According to r2SCAN, FeNi5P (iron nickel phosphide) (P4/mmm, No. 123) has a maximum local moment m_max of 3.37 Bohr magnetons, a μ0M of 0.00 T, a modulus of the electron spin polarization P(EF) of 0.00 % and a min(E_non-FM) − EFM of -22 meV per magnetic atom.
According to PBE0, Sr2Ru3O8 (C2/m) has a maximum local moment m_max of 1.18 Bohr magnetons, a μ0M of 0.00 T and a min(E_non-FM) − EFM of -57 meV per magnetic atom.
According to r2SCAN, SrV2H6 (strontium vanadium hydride) (P6/mmm, No. 191) has a maximum local moment m_max of 1.32 Bohr magnetons, a μ0M of 0.00 T and a min(E_non-FM) − EFM of -214 meV per magnetic atom.
According to r2SCAN+U, Sc3WO7 (scandium tungsten oxide) (C2221, No. 20) has a maximum local moment m_max of 0.40 Bohr magnetons, a μ0M of 0.00 T and a min(E_non-FM) − EFM of -1 meV per magnetic atom.
At the r2SCAN+U level, MnLi2Si2O6 (Fdd2, No. 43) shows a maximum local moment m_max of 4.04 Bohr magnetons, a μ0M of 0.00 T and a min(E_non-FM) − EFM of -3 meV per magnetic atom.
According to r2SCAN, CoPd4 intermetallic (I4/mmm, No. 139) has a maximum local moment m_max of 2.28 Bohr magnetons, a μ0M of 0.52 T, a modulus of the electron spin polarization P(EF) of 58 % and a min(E_non-FM) − EFM of 9 meV per magnetic atom.
At the HSE06 level, BaDy2NiO5 (barium dysprosium nickel oxide) (Immm, No. 71) (remark: 4f moments left out) shows a maximum local moment m_max of 1.62 Bohr magnetons, a μ0M of 0.00 T and a min(E_non-FM) − EFM of -57 meV per magnetic atom.
According to r2SCAN+U, Fe4Ti2O9 (iron titanium oxide) (Cc, No. 9) has a maximum local moment m_max of 3.91 Bohr magnetons, a μ0M of 0.00 T and a min(E_non-FM) − EFM of -71 meV per magnetic atom.
According to r2SCANh, Li4Fe3GaO8 (lithium iron gallium oxide) (R-3m, No. 166) has a maximum local moment m_max of 4.00 Bohr magnetons and a μ0M of 1.22 T.
Measurements on CoCr2O4 (Fd-3m) find a saturation moment per atom of 0.01143 μB (normal cubic spinel, single crystal, magnetometry). At the r2SCAN+U level, cochromite (cobalt(II) chromite) shows a maximum local moment m_max of 2.48 Bohr magnetons, a μ0M of 0.48 T and a min(E_non-FM) − EFM of -50 meV per magnetic atom.
According to r2SCAN, Mn2Ga3 intermetallic (P4/m, No. 83) has a maximum local moment m_max of 3.43 Bohr magnetons, a μ0M of 0.00 T, a modulus of the electron spin polarization P(EF) of 0.00 % and a min(E_non-FM) − EFM of -84 meV per magnetic atom.
As measured, FeTiO3 (R-3) has an ordered moment of 4 μB (for Fe, approximate, neutron diffraction). At the HSE06 level, ilmenite (iron titanium trioxide) shows a maximum local moment m_max of 3.45 Bohr magnetons, a μ0M of 0.00 T and a min(E_non-FM) − EFM of -8 meV per magnetic atom.
Experimentally, Ca3CoRhO6 (R-3c) has an ordered moment of 3.7 μB (for Co, along c, ordered trigonal prismatic Co site, neutron diffraction) and a saturation moment per atom of 0.3636 μB (in a saturating field, field-induced saturation magnetisation). At the HSE06 level, Ca3CoRhO6 (calcium cobalt rhodium oxide) (R-3c, No. 167) shows a maximum local moment m_max of 2.70 Bohr magnetons, a μ0M of 0.00 T and a min(E_non-FM) − EFM of -1 meV per magnetic atom.
According to r2SCAN+U, Mn2V3O8 (manganese vanadium oxide) (P63, No. 173) has a maximum local moment m_max of 4.11 Bohr magnetons, a μ0M of 1.05 T and a min(E_non-FM) − EFM of 2 meV per magnetic atom.
According to r2SCAN+U, CuCdF4 (copper cadmium fluoride) (P21/c, No. 14) (remark: the magnetic order is undecided) has a maximum local moment m_max of 0.81 Bohr magnetons, a μ0M of 0.14 T and a min(E_non-FM) − EFM of 0.0 meV per magnetic atom.
At the HSEsol level, popovite (Cu5O10As2) shows a maximum local moment m_max of 0.73 Bohr magnetons, a μ0M of 0.00 T and a min(E_non-FM) − EFM of -8 meV per magnetic atom.
As measured, NaUO3 (Pnma) has an ordered moment of 0.2 μB (for U, low-temperature neutron powder diffraction). According to r2SCAN, perovskite sodium uranate(V) has a maximum local moment m_max of 0.91 Bohr magnetons, a μ0M of 0.00 T and a min(E_non-FM) − EFM of -10 meV per magnetic atom.
At the r2SCAN level, hexagonal MnNiGa (P63/mmc) shows a maximum local moment m_max of 3.75 Bohr magnetons, a μ0M of 1.19 T, a modulus of the electron spin polarization P(EF) of 3 % and a min(E_non-FM) − EFM of 77 meV per magnetic atom.
As measured, CuFeO2 (R-3m) has an ordered moment of 4.4 μB (delafosite, for Fe) and a saturation moment per atom of 1.25 μB (delafossite, rhombohedral, powder, in a saturating field, 8 K, pulsed-field magnetization). According to r2SCAN+U+rVV10, delafossite copper(I) ferrite has a maximum local moment m_max of 4.00 Bohr magnetons, a μ0M of 0.00 T and a min(E_non-FM) − EFM of -10.6 meV per magnetic atom.
Measurements on VPO4 (Cmcm) find an ordered moment of 0.8 μB (for V, at 2 K, by neutron diffraction, on a powder). At the r2SCAN level, CrVO4-type vanadium(III) orthophosphate (Cmcm, No. 63) shows a maximum local moment m_max of 1.50 Bohr magnetons, a μ0M of 0.00 T and a min(E_non-FM) − EFM of -32 meV per magnetic atom.
According to r2SCAN, V2RuB2 (P4/mbm) (remark: the magnetic order is undecided) has a maximum local moment m_max of 0.25 Bohr magnetons, a μ0M of 0.16 T, a modulus of the electron spin polarization P(EF) of 4 % and a min(E_non-FM) − EFM of 1 meV per magnetic atom.
According to r2SCAN, La2Mn3Cu9Sb7 (P-6) (remark: the magnetic order is undecided) has a maximum local moment m_max of 4.19 Bohr magnetons, a μ0M of 0.14 T, a modulus of the electron spin polarization P(EF) of 18 % and a min(E_non-FM) − EFM of -74 meV per magnetic atom.
According to r2SCAN+U, Sr2CeMnO6 (strontium cerium manganese oxide) (P21/c, No. 14) has a maximum local moment m_max of 2.65 Bohr magnetons, a μ0M of 0.00 T and a min(E_non-FM) − EFM of -6 meV per magnetic atom.
When AuFe (P4/mmm) is measured, the ordered moment is 2.5 μB (film, for Fe). At the r2SCAN level, L10-ordered AuFe shows a maximum local moment m_max of 3.21 Bohr magnetons, a μ0M of 1.21 T, a modulus of the electron spin polarization P(EF) of 51 % and a min(E_non-FM) − EFM of 47 meV per magnetic atom.
At the r2SCAN level, Mn2RuGe (F-43m) shows a maximum local moment m_max of 3.52 Bohr magnetons, a μ0M of 0.00 T, a modulus of the electron spin polarization P(EF) of 0.00 % and a min(E_non-FM) − EFM of -113 meV per magnetic atom.
At the r2SCAN level, Ti4Sn intermetallic (Imma, No. 74) shows a maximum local moment m_max of 1.11 Bohr magnetons, a μ0M of 0.00 T, a modulus of the electron spin polarization P(EF) of 0.00 % and a min(E_non-FM) − EFM of -15 meV per magnetic atom.
As measured, RhFe3N (Pm-3m) has a saturation moment per atom of 1.66 μB (powder, saturation magnetisation). According to r2SCAN, antiperovskite RhFe3N (Pm-3m, No. 221) has a maximum local moment m_max of 2.74 Bohr magnetons, a μ0M of 1.98 T, a modulus of the electron spin polarization P(EF) of 78 % and a min(E_non-FM) − EFM of 116 meV per magnetic atom.
According to r2SCAN, Co5Al4Ge (cobalt aluminum germanide) (P4/mmm, No. 123) (remark: the magnetic order is undecided) has a maximum local moment m_max of 0.82 Bohr magnetons, a μ0M of 0.00 T and a modulus of the electron spin polarization P(EF) of 0.00 %.
According to r2SCAN, Hf3NbCo8 intermetallic (R3m, No. 160) has a maximum local moment m_max of 1.45 Bohr magnetons, a μ0M of 0.67 T, a modulus of the electron spin polarization P(EF) of 29 % and a min(E_non-FM) − EFM of 11 meV per magnetic atom.
At the r2SCAN level, Fe5Pt4 (I4/mmm) shows a maximum local moment m_max of 3.20 Bohr magnetons, a μ0M of 1.59 T, a modulus of the electron spin polarization P(EF) of 55 % and a min(E_non-FM) − EFM of 96 meV per magnetic atom.
Experiment gives PtFe3N (Pm-3m) a saturation moment per atom of 1.55 μB. According to r2SCAN, antiperovskite PtFe3N has a maximum local moment m_max of 2.66 Bohr magnetons, a μ0M of 1.79 T, a modulus of the electron spin polarization P(EF) of 71 % and a min(E_non-FM) − EFM of 94 meV per magnetic atom.
According to r2SCAN, FeBeB (iron beryllium boride) (Cmcm, No. 63) has a maximum local moment m_max of 1.57 Bohr magnetons, a μ0M of 0.00 T, a modulus of the electron spin polarization P(EF) of 0.00 % and a min(E_non-FM) − EFM of -31 meV per magnetic atom.